xenotime YPO4, (110) facet, 9.7 Å thick
functional: DFT-LDA
ionisation energy: 7.70 eV

ordered Si0.875Ge0.125 [P-43m], neutral vacancy on the Ge sublattice, simulation box of 32 atoms
functional: GGA-PBE
computed ε(lowest unoccupied) − ε(highest occupied): 0.000 eV

ScTiB4 (scandium titanium boride) [Immm]
functional: r2SCAN meta-GGA
density of states within about 0.4 eV of the Fermi energy: 0.214 states/eV per atom

L10 NiPd [P4/mmm]
functional: EAM (force field)
average volume per atom: 13.1 Å³ per atom

ZrTiTe4 [P2/m], sheet, 1 layer
functional: PBE+D3(BJ)
work function φ: 4.85 eV

BP, (110) film, approximately 11 Å thick, with N on the outermost P sites
functional: vdW-DF-C09
computed band-gap energy: 0.38 eV

HfTa3 intermetallic [Cmmm], (010) facet, 4.7 Å thick
functional: GGA-PBEsol
surface energy: 2.33 J/m2

Ti3O5 (titanium oxide) [Cmcm]
functional: GGA-PBEsol
unit cell dimension a: 3.761 Å
lattice constant b: 9.756 Å
lattice constant c: 9.917 Å
mass density: 4.081 g/cm^3
average nearest-neighbor distance ⟨d_NN⟩: 1.924 Å
shortest interatomic contact: 1.897 Å
experimental value: a = 3.747, b = 9.465, c = 9.715 Å (diffraction, on the paper's own axes); Ti3O5 (monoclinic, C2/m): density 4.24 g/cm³ (X-ray density)

C15 Bi2K, Y substituting for K, 1 out of 8
functional: LAK
remark: doubtful: it includes the strain energy of another functional's geometry
substitutional energy: 2.08 eV

CaMgS2 (calcium magnesium sulfide) [R-3m]
functional: GGA-PBEsol
unit cell dimension a: 3.828 Å
lattice constant c: 18.71 Å
mass density: 2.695 g/cm^3
average nearest-neighbor distance ⟨d_NN⟩: 2.670 Å
shortest interatomic contact: 2.633 Å

Ta2O5 [Cmmm], (010) surface, 19.5 Å film
functional: GGA-PBEsol
computed smallest direct gap: 1.957 eV
experimental value: bulk Ta2O5 (Amm2): band gap 4.0 eV (powder, diffuse reflectance)

WCu2P2Cl2 [Fmm2]
functional: r²SCAN+SOC
m_h* (harmonic average over directions): 0.797 m_0

Ti2SiGe [Cmmm], (010) surface, 4.3 Å film
functional: vdW-DF-C09
density of states within about 0.2 eV of the Fermi energy: 0.468 states/eV per atom

ordered Mg2Ge0.5Si0.5O4 [P3m1], neutral Si antisite on the Mg site (site 2 of 2), 28-atom supercell, referenced to the pure elements
functional: GGA-PBE
remark: doubtful: it includes the strain energy of another functional's geometry
E_f: 5.41 eV

Ga3P2As [P3m1], (11-20) facet, 5.8 Å thick
functional: WC
ionisation energy: 5.28 eV

Zn6S5Te [P3m1], Cl substituting for S (site 4 of 5), 1 in 20
functional: DFT-LDA
computed ε(lowest unoccupied) − ε(highest occupied): 0.000 eV